LiPtGa2 (Fm-3m): theory against experiment

Volume. Calculations give 14.79 Å³/atom with PBE, 14.17 Å³/atom with PET-MAD-S 1.6 (machine-learned potential), 16.99 Å³/atom with vdW-DF2, 13.71 Å³/atom with SCAN, 14.21 Å³/atom with r2SCAN, 14.76 Å³/atom with SevenNet-0 (machine-learned potential), 14.74 Å³/atom with SevenNet-l3i5 (machine-learned potential), 13.67 Å³/atom with LDA, 14.57 Å³/atom with MACE-MPA-0 (machine-learned potential), 14.09 Å³/atom with r²SCAN+rVV10, 14.83 Å³/atom with PW91, 14.08 Å³/atom with PET-OMAD-S (machine-learned potential) and 14.1 Å³/atom with PBEsol. Experiment gives 13.87 Å³/atom (diffraction).

Lattice constant a. Calculations give 6.183 Å with PBE and 6.088 Å with PBEsol. In the lab it is 6.055 Å (filled CaF2 type).